DFT results

Ca<sub>3</sub>Cr<sub>2</sub>Si<sub>3</sub>O<sub>12</sub> (space group Ia-3d, no. 230) / RPBE / μ<sub>spin</sub>(Cr): 2.44 Bohr magnetons
Cr23C6 (space group Fm-3m) / OFR2 / μ<sub>spin</sub>(Cr): 0.00 Bohr magnetons
spinel mercury chromium selenide / optB86b-vdW / μ<sub>spin</sub>(Cr): 2.85 Bohr magnetons; vs experiment: ordered moment 3 μB (for Cr, 2 K, saturation magnetization per Cr ion)
kosmochlor (NaCrSi<sub>2</sub>O<sub>6</sub>) / PBE+D3 / μ<sub>spin</sub>(Cr): 2.34 Bohr magnetons; vs experiment: ordered moment 2.3 μB (for Cr)
CuCrO2 (space group R-3m) / optB88-vdW / μ<sub>spin</sub>(Cr): 2.33 Bohr magnetons; vs experiment: ordered moment 2.8 μB (single crystal, for Cr, 5 K, neutron diffraction)
monoclinic chromium(III) chloride / r²SCAN-L / μ<sub>spin</sub>(Cr): 2.65 Bohr magnetons; vs experiment: CrCl3 (vacancy-ordered CdCl2 type): ordered moment 3 μB (for Cr)
rock-salt chromium nitride (space group Fm-3m, no. 225) / SCAN / μ<sub>spin</sub>(Cr): 2.30 Bohr magnetons; vs experiment: ordered moment 2.4 μB (for Cr, in the orthorhombic phase below the Néel point, by neutron diffraction)
LiCrGe<sub>2</sub>O<sub>6</sub> (space group P2<sub>1</sub>/c, no. 14) / r²SCANh / μ<sub>spin</sub>(Cr): 2.39 Bohr magnetons; vs experiment: ordered moment 2.33 μB (monoclinic pyroxene, low-temperature, powder, for Cr, neutron diffraction)
A15 Cr<sub>3</sub>Ir / r2SCAN / μ<sub>spin</sub>(Cr): 2.02 Bohr magnetons
Cr<sub>7</sub>C<sub>3</sub> (heptachromium tricarbide) (space group Pnma, no. 62) / PBE+D3 / μ<sub>spin</sub>(Cr): 0.00 Bohr magnetons
hexagonal chromium monohydride (space group P6<sub>3</sub>/mmc, no. 194) / r2SCAN / μ<sub>spin</sub>(Cr): 2.34 Bohr magnetons
CrBr3 (space group R-3) / revPBE (remark: it relaxed far from the starting structure) / μ<sub>spin</sub>(Cr): 2.85 Bohr magnetons; vs experiment: ordered moment 2.74 μB (rhombohedral layered, for Cr, 6 K, neutron powder diffraction)
Sc<sub>3</sub>CrO<sub>6</sub> (space group R-3, no. 148) / optB86b-vdW / μ<sub>spin</sub>(Cr): 2.38 Bohr magnetons
FeSi-type chromium monosilicide / revPBE+D3 / μ<sub>spin</sub>(Cr): 0.00 Bohr magnetons
Cr<sub>3</sub>B<sub>4</sub> (space group Immm, no. 71) / r²SCAN0 / μ<sub>spin</sub>(Cr): 2.69 Bohr magnetons
Cr<sub>5</sub>B<sub>3</sub> (space group I4/mcm, no. 140) / RPBE / μ<sub>spin</sub>(Cr): 0.00 Bohr magnetons